BaCrF6 (space group R-3m), antiferromagnetic order between adjacent (0001) planes by DFT (LDA) (remark: doubtful: it includes the strain energy of another functional's geometry) -> energy relative to the ferromagnetic start 23.55 meV per Cr atom
3R-MoSe2 by vdW-DF-cx -> mean electron effective mass 0.61 electron masses [expt.: MoSe2 (1H monolayer, P63/mmc): electron mass = 0.8 m_e (monolayer, temperature dependence of Shubnikov-de Haas oscillation amplitude)]
GeH3F2NOS (space group P-1), at 0.5 GPa by HSE06+BSE -> binding energy of the lowest direct exciton 2.474 eV, energy of the lowest bright exciton 4.738 eV, refractive index at 589 nm with excitons 1.699
Zr5Si2C3 (space group R-3m) by DFT-HSE06 -> volume 15 Å³ per atom
Mo2Co3Si4 (space group Imm2), (001) plane strained biaxially by +1.2% by MACE-MPA-0 (machine-learned potential) -> volume 14 Å³ per atom
TiSiC2 (space group R3m), R3m chemical order, 38% hetero-pairs by DFT-r2SCAN -> formation energy -0.3 eV per atom
CI3F3Si (space group C2/m) by rVV10 -> mean electron effective mass 1.03 electron masses
Sc6SeTe8 (space group P3m1), (0001) plane strained biaxially by -1% by DFT-HSE06 -> theoretical band gap 1.0 eV
Co21NiPt2 (space group Immm), at 1.5 GPa by DFT-PBEsol -> density of states within about 0.4 eV of the Fermi level 1.136 states/eV per atom, spin polarisation near the Fermi level -60.15 %, largest spin moment on one atom 1.741 μB
SrCaFeGeO6 (space group F-43m) by CHGNet 0.3.0 (machine-learned potential) -> lowest optical phonon at the zone centre (negative if imaginary) -155.8 cm⁻¹
Ga4Al2N3AsP2 (space group R3), (0001) plane strained biaxially by +0.8% by DFT-r2SCAN -> lattice constant a 6.121 Å, lattice constant c 17.54 Å, density 4.480 g/cm³, mean distance to the nearest neighbour 2.079 Å, shortest distance from Al to its first shell of neighbours 2.045 Å, longest distance from Al to its first shell of neighbours 2.062 Å
BaSr2S3 (space group C2/m) by DFT-r2SCAN -> volume 29 Å³ per atom
Rh5Ni (space group Cmmm), on the lattice of Rh5Pt by AM05 -> net magnetic moment 0.2 μB per atom
ZnZrPd2 (space group P63/mmc), cell parameters taken from MgZrPd2 by DFT-PBEsol -> density of states within about 0.2 eV of the Fermi level 0.595 states/eV per atom, shear modulus (Hill average) 39.45 GPa, Young's modulus (Hill average) 106.7 GPa, elastic constant C11 177.2 GPa, elastic constant C12 91.76 GPa, elastic constant C13 82.11 GPa
Rb2Na2Li2SbP (space group Pm) by DFT-HSE06 -> onset of strong absorption (10 per μm) 2.305 eV, reflectance at 589 nm 27.13 %, refractive index at 589 nm 3.149, extinction coefficient at 589 nm 0.267, refractive index at 193 nm 0.896, extinction coefficient at 193 nm 1.162
TiAu4 (space group I4/m) by PBEsol+DMFT -> largest lasting moment of a d shell in the paramagnet 0.356 μB, largest instantaneous moment of a d shell 1.686 μB, mass enhancement of the quasiparticles 1.303
Lu2MoWN6 (space group R3) by PET-OMat-S (machine-learned potential) -> formation energy -1.0 eV per atom
Al6N2P3As (space group P3m1) by DFT-PBEsol -> formation energy -0.6 eV per atom
BeHgMgS3 (space group Imm2) by rSCAN -> theoretical band gap 2.0 eV
TlInB2O6 (space group R-3), -3% biaxial strain in the (11-20) plane by DFT-r2SCAN -> volume 11 Å³ per atom
C7Cl5N (space group Pc) by PET-MAD-S 1.6+D3(BJ) (machine-learned potential) (remark: without LO-TO splitting) -> highest zone-center phonon frequency 2173 cm⁻¹
Cs3BiO4 (space group Imm2) by DFT-HSE06 -> formation energy -1.2 eV per atom
ZrSe (space group P63/mmc) by RPA@PBEsol (remark: doubtful: it includes the strain energy of another functional's geometry) -> formation energy -1.5 eV per atom
Nb7Ru (space group I4/mmm) by DFT-r2SCAN -> formation energy -0.1 eV per atom